Computed values

With DFT-PBEsol, we obtain for Nb2MoRu in Fm-3m, #225 a volume per atom of 15.8 A^3/atom.
With DFT-PBEsol, we obtain for Zn2In3 in P-3m1 a softest optical mode frequency at q = 0 (negative if unstable) of 59.51 1/cm.
Calculations on WC-type HfS in P-6m2 (-2.4% biaxial strain in the (11-20) plane) with MS2 yield a volume per atom of 16.5 A^3/atom.
Calculations on Au5Ag in P-62m, #189 with hybrid DFT (HSE06) (remark: doubtful: it includes the strain energy of another functional's geometry) yield a formation energy of -0.02 eV per atom.
Calculations on InBr2I in C2/m, #12 with rVV10 yield a calculated minimum vertical band gap of 1.273 eV.
With PET-OMat-S (machine-learned potential), we obtain for CuAg in P-3m1, #164 a bulk modulus K of 108 GPa.
With B3PW91, we obtain for B20 RuGe in P213, #198 (uniaxial strain ∥ [110]: +0.5%) (remark: doubtful) a calculated minimum vertical band gap of 1.101 eV. Experimentally, unstrained RuGe (B20 cubic, P213) has a band gap of 0.15 eV (ceramic, electrical resistivity).
With PBE0, we obtain for Al4PAs2Sb in R3m (+2% uniaxial strain along [0001]) a calculated Eg of 1.66 eV.
With DFT-PBEsol, we obtain for Sr4AuGa in P4/mmm a room-temperature resistivity of 35.0 μΩ-cm.
Calculations on La2YO3 in P-3m1 with WC yield an average DOS within approximately ±0.2 eV of the Fermi level of 0.479 states/eV per atom.
With DFT (r2SCAN), we obtain for Mg2Zn3S2Se3 in R3m, #160 a volume per atom of 22.7 A^3/atom.
Calculations on ZrTiMo2N2 in Pm, #6 with PET-OMat-S (machine-learned potential) yield a bulk modulus K of 217 GPa.
With WC, we obtain for Mg2NbRh4In in P4/mmm (remark: doubtful: the average over energy may be far from the value at the Fermi level itself, and can even change the other way) an average DOS within approximately ±0.2 eV of the Fermi level of 0.279 states/eV per atom.
With MS-B86bl, we obtain for InLa2Zn3Al4 in P-4m2, #115 an average DOS within approximately ±0.2 eV of the Fermi level of 0.287 states/eV per atom.
Calculations on VNbP2 in P-3m1, #164 with RPA@r2SCAN yield a formation energy of -0.92 eV per atom.
Calculations on ScLaSi2 in Amm2, #38 with SCAN yield an average DOS within approximately ±0.2 eV of the Fermi level of 0.707 states/eV per atom and an average electron speed at the Fermi level of 2.855 10⁵ m/s.
With SevenNet-l3i5 (machine-learned potential), we obtain for PbSnSeS in Pmm2, #25 (under biaxial strain of +1% in the (100) plane) a softest optical mode frequency at q = 0 (negative if unstable) of -111.0 1/cm.
Calculations on HgZn4SeTe4 in R3m with OFR2 (remark: doubtful: it includes the strain energy of another functional's geometry) yield a formation energy of -0.44 eV per atom.
Calculations on MgScAg2 in Fm-3m with DFT (r2SCAN) yield a volume per atom of 18.9 A^3/atom.
Calculations on Au3Zn2Al in Cmmm (at 5 GPa) with DFT (r2SCAN) yield an average DOS within approximately ±0.2 eV of the Fermi level of 0.199 states/eV per atom.
Calculations on ordered MgBr0.5I1.5 in Pm, #6 (+3% axial strain along [010] at fixed cross-section) with r2SCAN+rVV10 yield an E_strain of 4.320 meV atom⁻¹ and a uniaxial stress σ (positive in tension) of 1.416 GPa.
Calculations on RuPtO4 in Cmmm (at 6 GPa) with optPBE-vdW (remark: without LO-TO splitting) yield a highest Γ-point phonon frequency of 725 1/cm.
Calculations on BeCdO2 in I-42d (+2% uniaxial strain along [100]) with DFT (r2SCAN) yield an E_strain of 1.800 meV atom⁻¹ and a uniaxial stress σ (positive in tension) of 2.861 GPa.
Calculations on Al4NPAs2 in P-42m, #111 (under biaxial strain of -1% in the (001) plane) with MS2 yield an E_strain of 1.809 meV atom⁻¹ and an average in-plane normal stress (+ tensile, − compressive) of -1.587 GPa.